DFT results

Compound, Symmetry, System, Method, Remark, Result, measured
PtSeTe, P3m1, "Bi_Te, site fraction 1/9", DFT (PBEsol), -, ΔE_sub 0.03 eV, -
Li2Ca2SbAs, Pmm2, -, DFT (PBE), -, lattice parameter along the a axis 4.198 Å; unit cell dimension b 4.447 Å; unit-cell edge length c 7.699 Å; D_calc 3.359 g/cm³; mean nearest-neighbor separation 2.755 Å; mean bond length at the Sb site for 3-fold coordination 2.632 Å, -
KO3Cl, -, "(010) film, about 8 Å thick, with Se for the outermost O", DFT (r2SCAN), -, calculated electronic band gap 2.70 eV, -
Pb₆S₅Se, P-3m1, "neutral V_S (site 3 of 3), 36-atom supercell, referenced to the pure elements", DFT-LDA, -, formation enthalpy 2.22 eV, -
Si2CGe, Pmn21, "(100) surface, 10.0 Å film", DFT (PBEsol), -, conduction band minimum below the vacuum level 4.49 eV, -
Ga2TeSe, P3m1, "sheet, 4 layers", PBE+D3(BJ), -, calculated electronic band gap 0.38 eV, "GaTe0.5Se0.5 (alloy, monoclinic, C2/m): band gap 1.8 eV (nanostructure, photoluminescence)"
Cu₂AlInSe₄, I-4, -, DFT (r2SCAN), -, bulk modulus B 66 GPa, -
MnPtGa, P6₃/mmc, "neutral Mn_Ga, 36-atom supercell, referenced to the pure elements", PET-OMat-S (machine-learned potential), -, formation enthalpy 1.09 eV, -
delafossite CuInO2, R-3m, -, hybrid DFT (HSE06), -, calculated electronic band gap 1.52 eV, -
Mg₂Hg₃ZnTe₆, Cm, -, DFT-LDA, -, electron effective mass m* 0.04 mₑ, -
InAlN2, P3m1, "(11-20) surface, 10.0 Å film", revPBE+D3(BJ), doubtful: it includes the strain energy of another functional's geometry, surface energy σ 1.71 J/m2, -
Mg₃ZnS₂Te₂, Cmm2, "neutral V_Te, 32-atom supercell", DFT (PBEsol), -, mean outward NN displacement Δr around the defect -0.330 Å; greatest distance moved by any host atom 0.785 Å, -
Co₃NiGeSi₃, Pm, -, DFT-LDA, doubtful: the cell and its end members may not have kept one structure, mixing enthalpy with respect to Pm Ni₄GeSi₃ and Pm Co₄GeSi₃ -12.37 meV per atom, -
ordered AlSe₀.₇₅S₀.₂₅, P3m1, "neutral V_Al (site 2 of 4), 32-atom supercell, referenced to the pure elements", PBE+D3(BJ), -, formation enthalpy 2.49 eV, -
ordered MoSe₁.₂₅S₀.₇₅, Cm, "two-dimensional crystal, 2L", DFT-LDA, doubtful, conduction band minimum below the vacuum level 4.19 eV, -
cobalt titanate (CoTiO₃), R-3, "Hf_Ti, site fraction 1/8", hybrid DFT (HSE06), -, calculated gap between the highest occupied and lowest unoccupied levels 3.400 eV; total magnetization of the cell 24 Bohr magnetons; max. atomic spin moment ms 2.605 Bohr magnetons, -